Calculated properties

With PW91, we obtain for tungsten triselenide [#130] a computed bandgap energy of 0.6 eV.
With GW (G0W0@PBE), we obtain for zinc-blende aluminum nitride (-1% equibiaxial strain in (111)) a computed bandgap energy of 4.7 eV. Experimentally, unstrained AlN (zincblende, F-43m) has a band gap of 5.4 eV (0 K).
Calculations on ordered Cd3P1.5As0.5 [#166] with DFT-PBE yield a computed bandgap energy of 0.0 eV.
Calculations on SrSnHf2O6 [#123] (at 4 GPa) with DFT-PBEsol yield a computed bandgap energy of 3.0 eV.
Calculations on ordered Hf0.5Zr0.5Cl4 [#3] (+0.75% equibiaxial strain in (001)) with HSE06@PBE yield a computed bandgap energy of 5.2 eV.
Calculations on Tl2Ga2SSe3 [#156] (at 1.5 GPa) with DFT-HSE06 (remark: doubtful: the step to a band edge, which was taken from another method's bands, may not hold here) yield a computed bandgap energy of 0.5 eV.
Calculations on In2GaAlP4 [#8] (-2% equibiaxial strain in (001)) with HSEsol yield a computed bandgap energy of 2.0 eV. Experiment gives unstrained Al0.25Ga0.25In0.5P (alloy, F-43m) a band gap of 2.25 eV (disordered alloy, at direct-indirect crossover composition).
Calculations on PbGeSi14 [#111] (+0.8% uniaxial deformation along [001]) with DFT-HSE06 yield a computed bandgap energy of 0.6 eV.
Calculations on YSeH [#187] with PBE0@PBE yield a computed bandgap energy of 3.0 eV.
Calculations on rutile titania [#136] (+1.2% equibiaxial strain in (001)) with HSE03 yield a computed bandgap energy of 3.1 eV. As measured, unstrained TiO2 (rutile, P42/mnm) has a band gap of 3.0 eV (bulk).
Calculations on Hf2PbSiO8 [#119] with HSE06@PBE yield a computed bandgap energy of 3.8 eV.
Calculations on ordered HgSe0.5Te0.5 [#156] with revTPSS yield a computed bandgap energy of 0.0 eV.
Calculations on a freestanding sheet of Mg2H2O3 with GLLB-SC yield a computed bandgap energy of 7.7 eV.
With DFT-HSE06, we obtain for NaCl-type ytterbium monoselenide (+2% equibiaxial strain in (001)) (remark: 4f levels left out) a computed bandgap energy of 2.7 eV. Experimentally, unstrained YbSe (Fm-3m) has a band gap of 1.45 eV (upper end of a quoted experimental range).
Calculations on a sheet of Ga2Te3 with DFT-HSE06 yield a computed bandgap energy of 0.0 eV.
With DFT-r2SCAN, we obtain for MgCdSn2O6 [R3] (+4.5% uniaxial strain along [0001]) a computed bandgap energy of 2.4 eV.
With HSE06@PBE, we obtain for LiAuClI [#25] a computed bandgap energy of 2.2 eV.
With SCAN, we obtain for Cu2Sb-type manganese aluminum germanide [#129] a computed bandgap energy of 0.0 eV. Measurements on it find a band gap of 0 eV (metallic, no gap).
With HSEsol, we obtain for TiGe [#216] (constrained to the SnGe lattice) a computed bandgap energy of 0.8 eV.
Calculations on 2H-WSe2 [P63/mmc] (at 6 GPa) with GW (G0W0@LDA) (remark: doubtful) yield a computed bandgap energy of 0.7 eV. As measured, WSe2 (2H, P63/mmc) at ambient pressure has a band gap of 1.2 eV.
With DFT-r2SCAN, we obtain for NbSiC2 [#156] (+2% equibiaxial strain in (0001)) a computed bandgap energy of 0.0 eV.
With HSE06@PBE, we obtain for PbSrHfSnO6 [#47] (at 9 GPa) a computed bandgap energy of 4.7 eV.
Calculations on Mg2SnSiO6 [R3] with DFT-HSE06 yield a computed bandgap energy of 5.5 eV.
Calculations on Cd5ZnS3Se3 [#156] (-0.5% equibiaxial strain in (0001)) with DFT-PBE yield a computed bandgap energy of 0.7 eV.